Simulation summary

Ga2Al3PN4 (space group R3m)
functional: DFT-PBEsol
DOS within ~0.2 eV of E$_{F}$: 0.093 states/eV per atom

Al$_{3}$As$_{3}$In$_{2}$P$_{2}$ (space group R3m, No. 160)
functional: rSCAN
formation energy: -0.5 eV per atom

scandium copper silicide ScCu$_{2}$Si$_{2}$ (space group I4/mmm, No. 139)
functional: SevenNet-0 (machine-learned potential)
volume per atom: 15 Å³/atom

copper zinc tin sulfide Cu$_{2}$ZnSnS$_{4}$ (space group I$\bar{4}$, No. 82)
functional: DFT (LDA)
lowest zone-center optical phonon frequency (negative if imaginary): 76.56 cm-1

Mg$_{2}$LaPtGa intermetallic (space group I4mm, No. 107)
functional: PET-MAD-S 1.6 (machine-learned potential)
volume per atom: 22 Å³/atom

half-Heusler PtSnZr, -3% uniaxial deformation along [001]
functional: WC
computed minimum direct band gap: 1.467 eV

rhombohedral KNbO3 (space group R3m)
functional: DFT (r2SCAN)
directionally averaged lattice thermal conductivity κ$_{L}$ at 300 K: 9.325 W/mK
300 K lattice thermal conductivity (LTC) transverse to the c axis: 9.507 W/mK
c-axis lattice thermal conductivity at 300 K: 8.961 W/mK
orientation-averaged phonon thermal conductivity at 300 K for isotopically pure material: 9.381 W/mK
measured: KNbO3 (orthorhombic, Amm2): thermal conductivity = 4 W/(m K)

B2 NiAl (space group Pm-3m)
functional: WC
volume per atom: 12 Å³/atom
measured: volume = 11.96 Å³/atom (diffraction)

rubidium gold sulfide RbAuS (space group Cmcm, No. 63)
functional: DFT (r2SCAN)
remark: without LO-TO splitting
highest phonon wavenumber at q = 0 (without LO–TO splitting): 325 cm-1

ZrP2O6F2 (space group P-3m1)
functional: rVV10
Voigt–Reuss–Hill shear modulus: 29.30 GPa
Young's modulus (Voigt–Reuss–Hill average): 69.87 GPa
c$_{11}$: 162.5 GPa
c$_{12}$: 54.58 GPa
c$_{13}$: 18.53 GPa

InSb-IV (space group Cmcm, No. 63), -1.2% uniaxial deformation along [001]
functional: hybrid DFT (HSE06)
volume per atom: 28 Å³/atom
measured: unstrained InSb (F-43m): volume = 34.12 Å³/atom (diffraction)

Ta$_{2}$PtPd intermetallic (space group Amm2, No. 38), constrained to the Zr$_{2}$PtPd lattice
functional: DFT (r2SCAN)
nearest-neighbor distance averaged over all atoms: 2.774 Å
average distance from the Ta site to its 7 nearest neighbors: 2.855 Å

AsGa$_{2}$InP$_{2}$ (space group I$\bar{4}$m2, No. 119)
functional: PET-MAD-S 1.6 (machine-learned potential)
c$_{44}$: 50.68 GPa
Poisson's ratio (Voigt–Reuss–Hill average): 0.258
hardness (Vickers, empirical estimate): 5.866 GPa
isotropic aggregate V$_{P}$: 5.017 km s⁻¹
transverse acoustic velocity v$_{T}$ in polycrystalline form: 2.866 km s⁻¹
θ$_{D}$ from the mean sound velocity: 333.9 K

Al$_{5}$As$_{4}$In$_{2}$P$_{3}$ (space group R3m, No. 160), -3% uniaxial deformation along [0001]
functional: DFT-PBEsol
remark: without LO-TO splitting
highest phonon wavenumber at q = 0 (without LO–TO splitting): 459 cm-1

Al$_{4}$As$_{2}$NP (space group P3m1, No. 156)
functional: PET-MAD-S 1.6 (machine-learned potential)
volume per atom: 19 Å³/atom

Cs2ZnSnCl6 (space group Fm-3m)
functional: DFT (r2SCAN)
volume per atom: 29 Å³/atom

AuCu intermetallic (space group Pm$\bar{3}$m, No. 221)
functional: optB88-vdW
DOS within ~0.2 eV of E$_{F}$: 0.287 states/eV per atom
mean carrier speed at the Fermi energy: 12.55 10⁵ m/s

CdCsO$_{4}$RbZn$_{2}$ (space group Cm, No. 8)
functional: DFT (LDA)
volume per atom: 16 Å³/atom

Br$_{4}$CaGe (space group C2/m, No. 12)
functional: r2SCAN+rVV10
formation energy: -1.6 eV per atom

Ti$_{4}$Zn intermetallic (space group I4/mmm, No. 139), -1.2% (100) biaxial strain
functional: vdW-DF3-opt2
DOS within ~0.2 eV of E$_{F}$: 1.317 states/eV per atom

BSeCl (space group Amm2), +2% uniaxial strain along [010]
functional: rVV10
lowest zone-center optical phonon frequency (negative if imaginary): 62.66 cm-1

Cs$_{4}$Cu$_{4}$SeTe$_{3}$ (space group Cm, No. 8), ε = -4.5% along [100], all other strain components zero
functional: DFT-PBEsol
lowest zone-center optical phonon frequency (negative if imaginary): 14.21 cm-1
mean high-frequency relative permittivity: 5.047
long-wavelength index of refraction (isotropic average): 2.247

cadmium aluminum bismuth telluride CdAlBiTe (space group R3m, No. 160)
functional: r2SCAN+D3(BJ)
remark: doubtful: it includes the strain energy of another functional's geometry
formation energy: -0.2 eV per atom

Ga2C (space group P63/mmc)
functional: DFT (r2SCAN)
crystallographic density D$_{x}$: 6.135 g cm⁻³
nearest-neighbor distance averaged over all atoms: 2.135 Å
unit-cell parameter a: 3.220 Å
lattice parameter c: 9.131 Å
average distance from the Ga site to its 3 nearest neighbors: 2.135 Å

francium palladium hydride FrPdH (space group Cmcm, No. 63)
functional: DFT-PBEsol
formation energy: -0.2 eV per atom

ST12 Ge, +3% (001) biaxial strain
functional: LAK
energy relative to the unstrained structure: 17.66 meV per atom
average of the two in-plane principal stresses (tension taken as positive): 3.961 GPa

manganese osmium silicide Mn$_{2}$OsSi (space group F$\bar{4}$3m, No. 216)
functional: HISS
remark: not the ground state
bulk modulus: 190 GPa

HgCu intermetallic (space group P$\bar{6}$m2, No. 187)
functional: DFT-PBEsol
remark: doubtful
mean carrier speed at the Fermi energy: 11.98 10⁵ m/s

AgBC4N4 (space group P-43m)
functional: HSE06+BSE
ground-state direct-exciton binding energy: 1.861 eV
optical gap (lowest bright exciton): 4.319 eV
real part of the complex refractive index at 589 nm with excitonic effects: 1.680

titanium vanadium oxide TiV$_{2}$O$_{4}$ (space group Imma, No. 74)
functional: PBEsol+DMFT
max. long-lived d moment (PM state): 2.885 μ_B
maximum short-time (τ = 0) d-shell moment: 2.973 μ_B

ScAlN2 (space group R3m), +3% uniaxial strain along [0001]
functional: hybrid DFT (HSE06)
computed energy gap: 4.1 eV

AlCOSc (space group P6$_{3}$mc, No. 186)
functional: DFT-PBEsol
volume per atom: 11 Å³/atom
measured: AlCOSc (R-3m): volume = 11.55 Å³/atom (293 K, diffraction)